InBAlN3 (P21, No. 4) by PBEsol (remark: without LO-TO splitting) => ω_max(Γ) 890 1/cm
TiSiC2 (P3m1, No. 156), biaxial ε_∥ = -1.5%, (0001) plane by PBEsol (remark: without LO-TO splitting) => ω_max(Γ) 819 1/cm
MoWSe4 (P-6m2, No. 187), biaxial ε_∥ = +3%, (0001) plane by GFN1-xTB (tight binding) (remark: without LO-TO splitting) => ω_max(Γ) 291 1/cm
ZnCsAs3O6 (R3, No. 146) by MACE-MPA-0 (machine-learned potential) (remark: without LO-TO splitting) => ω_max(Γ) 777 1/cm
Tl2ClI (Amm2, No. 38), -4.5% uniaxial deformation along [100], cell otherwise fixed by PBEsol (remark: without LO-TO splitting) => ω_max(Γ) 105 1/cm
ZnMn2CdTe4 (Cm, No. 8) by MACE-MPA-0 (machine-learned potential) (remark: without LO-TO splitting) => ω_max(Γ) 177 1/cm
NbTa (Cmmm, No. 65), constrained to the TaW lattice by PET-OMAD-S (machine-learned potential) (remark: without LO-TO splitting) => ω_max(Γ) 199 1/cm
TlAlSiO4 (P63) by SevenNet-l3i5 (machine-learned potential) (remark: without LO-TO splitting) => ω_max(Γ) 1033 1/cm
Pd2Si (Fm-3m, No. 225), (001) biaxial strain, ε_∥ = +1.5%, ε_⊥ = 0 by BLYP (remark: without LO-TO splitting) => ω_max(Γ) 249 1/cm
ZrAl2BaO6 (R32, No. 155) by SevenNet-l3i5 (machine-learned potential) (remark: without LO-TO splitting) => ω_max(Γ) 720 1/cm
TiVO3 (Pm-3m, No. 221), 4 GPa by MACE-MPA-0 (machine-learned potential) (remark: without LO-TO splitting) => ω_max(Γ) 595 1/cm
ZnGeN2 (P3m1, No. 156), +2.4% uniaxial deformation along [11-20], cell otherwise fixed by LDA (remark: without LO-TO splitting) => ω_max(Γ) 763 1/cm; vs experiment: unstrained ZnGeN2 (Pna21): highest zone-centre phonon 785.9 cm⁻¹ (single crystal, polarized micro-Raman)